- Na$_{4}$(BO$_{3}$)Cl in P$\bar{6}$m2: PBE cell volume per atom 15.9 Å³ per atom
- MnNb$_{2}$O$_{6}$ in P$\bar{3}$1m: r²SCAN+U cell volume per atom 12.0 Å³ per atom [experiment: MnNb2O6 (Pbcn): volume = 11.73 Å³/atom (diffraction)]